Crystal  Space group  System  Theory  Remark  Result  experiment
ScVP2O8  C2/m  -  PBEsol0  doubtful  calculated widest gap near the Fermi level 4.040 eV  -
K2ZnGe2O6  C222_1  -  GW (G0W0 from r²SCAN)  -  calculated widest gap near the Fermi level 5.579 eV; calculated gap between filled and empty levels 5.579 eV  -
CdAl4P4Se  R3m  neutral native Al interstitial (Al_i), 40-site supercell  HSE06  -  calculated widest gap near the Fermi level 0.700 eV; calculated gap between filled and empty levels 0.000 eV  -
In5Al2P7  P1  Ga dopant on an In site (Ga_In) (site 3 of 5), 1 of 10 replaced  r²SCAN  -  calculated widest gap near the Fermi level 1.747 eV; calculated gap between filled and empty levels 1.747 eV  -
Zn5S3Te2  Cm  neutral Te-on-S antisite (site 1 of 3), 30-atom cell  PBEsol  -  calculated widest gap near the Fermi level 0.282 eV; calculated gap between filled and empty levels 0.282 eV  -
MoSSe  Pmma  -  TASK  -  calculated widest gap near the Fermi level 1.050 eV; calculated gap between filled and empty levels 1.050 eV  MoSSe (P3m1): optical gap = 1.78 eV (film, 1 layer, 0 K, photoluminescence of the neutral exciton)
alpha-UH2O4  -  -  r²SCAN  -  calculated widest gap near the Fermi level 2.198 eV; calculated gap between filled and empty levels 2.198 eV  -
Sr2CuO2At  R-3m  -  RS-DDH  -  calculated widest gap near the Fermi level 3.943 eV; calculated gap between filled and empty levels 3.943 eV  -
PtNi3O6  R3  neutral interstitial Cu atom (Cu_i), 40-site supercell  r²SCAN+rVV10  doubtful  calculated widest gap near the Fermi level 0.393 eV; calculated gap between filled and empty levels 0.000 eV  -
Zr2TiSn2Se10  P3m1  -  r²SCANh  -  calculated widest gap near the Fermi level 0.885 eV; calculated gap between filled and empty levels 0.885 eV  -
Cd3Zn2S4Te  Imm2  neutral Te-on-Zn antisite defect (Te_Zn) (next to 4 S), 30-site supercell  LDA  -  calculated widest gap near the Fermi level 0.560 eV; calculated gap between filled and empty levels 0.560 eV  -
delafossite AgInO2  -  Ga dopant on an Ag site (Ga_Ag), 1 of 7 replaced  r²SCANh  -  calculated widest gap near the Fermi level 0.975 eV; calculated gap between filled and empty levels 0.975 eV  undoped AgInO2 (R-3m): optical gap = 1.9 eV (optical onset)
Hf2Sn2S7Se  P3m1  Pb dopant on a Sn site (Pb_Sn) (next to 6 S), 1 of 6 replaced  r²SCAN+D3(BJ)  -  calculated widest gap near the Fermi level 0.700 eV; calculated gap between filled and empty levels 0.700 eV  -
SrPb2Ti3O9  Pm  neutral Ti vacancy (site 2 of 3), 30-atom cell  HSE06  -  calculated widest gap near the Fermi level 2.317 eV; calculated gap between filled and empty levels 2.317 eV  -
Dion–Jacobson layered perovskite CsBiNb2O7  -  neutral vacant Nb site (Va_Nb), 44-site supercell  PBEsol  -  calculated widest gap near the Fermi level 1.329 eV; calculated gap between filled and empty levels 0.249 eV  -
Sn4GeTe5  C2/m  -  HSE06  -  calculated widest gap near the Fermi level 0.243 eV; calculated gap between filled and empty levels 0.243 eV  -
Cs2AgNbSe4  C2/c  -  HSE06  -  calculated widest gap near the Fermi level 2.713 eV; calculated gap between filled and empty levels 2.713 eV  -
Ga5AlNP5  Pm  -  SOGGA  -  calculated widest gap near the Fermi level 0.223 eV; calculated gap between filled and empty levels 0.223 eV  -
ScGa3Al2N6  R3  neutral Ga interstitial, 48-atom cell  HSE06  -  calculated widest gap near the Fermi level 1.486 eV; calculated gap between filled and empty levels 0.300 eV; net spin moment of the cell 1 μB; largest spin moment on one atom 0.072 μB  -
Mg2SiO4  P-3m1  Bi dopant on a Mg site (Bi_Mg) (site 2 of 2), 1 of 12 replaced  HSE06  -  calculated widest gap near the Fermi level 3.405 eV; calculated gap between filled and empty levels 1.680 eV; net spin moment of the cell 1 μB; largest spin moment on one atom 0.200 μB  undoped Mg2SiO4 (forsterite, Pnma): band gap = 7.8 eV
Sc3In2GaN6  P-3m1  -  BEEF-vdW  -  calculated widest gap near the Fermi level 0.690 eV; calculated gap between filled and empty levels 0.690 eV  -
RbNaPtAs2  C2/c  neutral vacant Na site (Va_Na), 30-site supercell  HSE06  -  calculated widest gap near the Fermi level 1.218 eV; calculated gap between filled and empty levels 0.000 eV  -
hexagonal ZnTe  P6_3mc  Sc dopant on a Zn site (Sc_Zn), 1 of 18 replaced  DSH  doubtful: the step to a band edge, which was taken from another method's bands, may not hold here  calculated widest gap near the Fermi level 2.154 eV  ZnTe (P63mc): band gap = 2.3 eV (nanostructure, micro-photoluminescence of single nanowires at room temperature)
Pb7S2Se2Te3  C2/m  neutral Li interstitial, 42-atom cell  SCAN  -  calculated widest gap near the Fermi level 0.692 eV; calculated gap between filled and empty levels 0.000 eV  -